Simulation summary

Within DFT-LDA, ordered Hf₀.₁₂₅Ti₀.₈₇₅Si (space group Cm) (uniaxial [010] strain of -0.8%) is found to have a mean atomic volume of 14.5 Å3/atom.

Experimentally, FeCl2 (R-3m) has a volume of 21.91 Å³/atom (diffraction). Within rev-vdW-DF2, 1T-FeCl₂ (space group P3̄m1) is found to have a mean atomic volume of 20.3 Å3/atom.

In experiments on unstrained GaN (P63mc), the volume is 11.52 Å³/atom (diffraction). Within DFT (PBE), cubic GaN ((001) in-plane biaxial strain of +1.6%) is found to have a mean atomic volume of 12.1 Å3/atom.

Within AM05, B2 TiCo (space group Pm-3m) (-1.5% uniaxial strain along [111]) (remark: doubtful) is found to have a mean atomic volume of 12.5 Å3/atom.

Within DFT (PBEsol), ZrPt₂NiGe₄ (space group Pm) (uniaxial [010] strain of -1%) is found to have a mean atomic volume of 16.4 Å3/atom.

Within rev-vdW-DF2, ordered PbSi₁.₅Ge₀.₅C₂ (space group R3m) is found to have a mean atomic volume of 15.5 Å3/atom.

TiZrSe2Te2 (space group Pm) was studied in PBE+D3(BJ), where its mean atomic volume equals 24.7 Å3/atom.

half-Heusler TaFeSb was studied in MACE-MPA-0 (machine-learned potential), where its mean atomic volume equals 17.2 Å3/atom.